{"formula": "GeBi₂Te₄", "sg": "R3m", "lab value": "GeBi2Te4 (R-3m): formation enthalpy -149.8 kJ/mol (powder, 298 K, EMF of concentration cells)", "xc": "PET-MAD-S 1.6 (machine-learned potential)", "remark": "doubtful: it includes the strain energy of another functional's geometry", "E_form [eV/atom]": -0.20}
{"formula": "Ge2SiN4", "sg": "Cc", "xc": "HSE06@PBE", "computed bandgap energy [eV]": 3.80}
{"formula": "VTaTi₂O₈", "sg": "Cmm2", "xc": "r²SCAN", "remark": "doubtful: it includes the strain energy of another functional's geometry", "E_form [eV/atom]": -3.14}
{"formula": "Bi₆YNa", "sg": "P4/mmm", "case": "at p = 3 GPa", "xc": "GGA-PBEsol", "unit cell dimension a [Å]": 4.738, "c [Å]": 9.839, "D_calc [g/cm^3]": 10.27, "average nearest-neighbour interatomic distance [Å]": 3.350, "shortest Y nearest-neighbour distance [Å]": 3.350, "largest Y–ligand distance in the first coordination shell [Å]": 3.414}
{"formula": "SiO₂", "sg": "C222₁", "case": "-4.5% (100) biaxial strain, out-of-plane dimension fixed", "xc": "MACE-MPA-0 (machine-learned potential)", "E(ε) − E(0) [meV per atom]": 19.86, "average in-plane stress (σ_xx + σ_yy)/2 (tensile > 0) [GPa]": -4.544}
{"formula": "Zn₄MnEu₂", "sg": "P4/nmm", "xc": "PBE+U", "unit cell dimension a [Å]": 7.096, "c [Å]": 6.094}
{"formula": "Ga₄PBi₂Sb", "sg": "I-42m", "case": "at p = 0.5 GPa", "xc": "GGA-PBEsol", "ΔV/V_0 [%]": -0.936}
{"formula": "MnNaSb", "sg": "P4/nmm", "xc": "GGA-PBEsol", "volume [A^3/atom]": 23.0}
{"formula": "L12 Pt₃Ti", "case": "at the lattice parameters of VPt₃", "xc": "GGA-PBEsol", "bulk modulus B [GPa]": 301}
{"formula": "BiCo₂CuO₄", "sg": "C2/m", "xc": "LDA", "E_form [eV/atom]": -1.04}
{"formula": "Ge₃Si₃N₈", "sg": "R3", "case": "ε_biax = -1.2% in the (0001) plane", "xc": "HSE06@PBE", "computed smallest direct gap [eV]": 4.629}
{"formula": "PtTe", "sg": "Fm-3m", "xc": "GGA-PBE", "remark": "doubtful: it includes the strain energy of another functional's geometry", "relative total energy (R-3m phase taken as zero) [meV per atom]": 159.3}
{"formula": "PdFe", "sg": "R-3m", "xc": "PET-OMat-S (machine-learned potential)", "volume [A^3/atom]": 13.9}
{"formula": "SnPbS₂", "sg": "R-3m", "xc": "LDA", "isotropic shear modulus μ (Hill approximation) [GPa]": 36.67, "isotropic Young's modulus in the Voigt–Reuss–Hill (VRH) scheme [GPa]": 92.58, "elastic stiffness c11 [GPa]": 111.2, "elastic stiffness c12 [GPa]": 32.00, "elastic stiffness c13 [GPa]": 51.04, "elastic stiffness c33 [GPa]": 94.15}
{"formula": "B3AlN2P2", "sg": "P3m1", "xc": "GGA-PBE", "volume [A^3/atom]": 10.4}
{"formula": "monoclinic KO₃Cl", "case": "shear strain of +0.75% between the [100] and [010] directions", "xc": "GGA-PBEsol", "average nearest-neighbour interatomic distance [Å]": 1.755, "shortest K nearest-neighbour distance [Å]": 2.782, "largest K–ligand distance in the first coordination shell [Å]": 3.148}
{"formula": "In2BAsBi2", "sg": "P3m1", "case": "at 2 GPa", "xc": "PW91", "computed bandgap energy [eV]": 0.00}
{"formula": "epsilon-CoSi", "xc": "r²SCAN", "volume [A^3/atom]": 10.6}
{"formula": "WMoS4", "sg": "R3m", "case": "+1.5% uniaxial strain along [1-100], other dimensions held", "xc": "PBE+D3(BJ)", "E(ε) − E(0) [meV per atom]": 2.700, "axial stress under uniaxial loading (tensile positive) [GPa]": 3.494}
{"formula": "Ga₂NSb", "sg": "P3m1", "xc": "LDA", "remark": "doubtful: it includes the strain energy of another functional's geometry", "E_form [eV/atom]": -0.17}
{"formula": "LaCuOS", "sg": "P4/nmm", "xc": "LDA", "direction-averaged optical dielectric constant": 7.694, "n_avg (long-wavelength limit, mean over directions)": 2.774}
{"formula": "FePO₃", "sg": "R3m", "case": "ε_biax = -1% in the (0001) plane", "xc": "GGA-PBEsol", "(0001) out-of-plane strain [%]": 1.089}
{"formula": "Ge7Si9", "sg": "Pm", "case": "+2.4% biaxial strain in the (010) plane", "xc": "GFN1-xTB (tight binding)", "remark": "doubtful: the gap is so narrow that the bands may be crossed or inverted", "computed bandgap energy [eV]": 0.08}
{"formula": "GaInCu₂O₄", "sg": "P-3m1", "xc": "SevenNet-0+D3(BJ) (machine-learned potential)", "isotropic shear modulus μ (Hill approximation) [GPa]": 29.86, "isotropic Young's modulus in the Voigt–Reuss–Hill (VRH) scheme [GPa]": 83.63, "elastic stiffness c11 [GPa]": 166.2, "elastic stiffness c12 [GPa]": 90.90, "elastic stiffness c13 [GPa]": 113.5, "elastic stiffness c33 [GPa]": 404.3}